C2H13NO12Se2U (P-1): calculated and measured properties

### Volume
| source | value | notes |
|---|---|---|
| expt. | 10.96 Å³/atom | 293 K, diffraction |
| r2SCAN+rVV10 | 10.17 Å³/atom | calculated |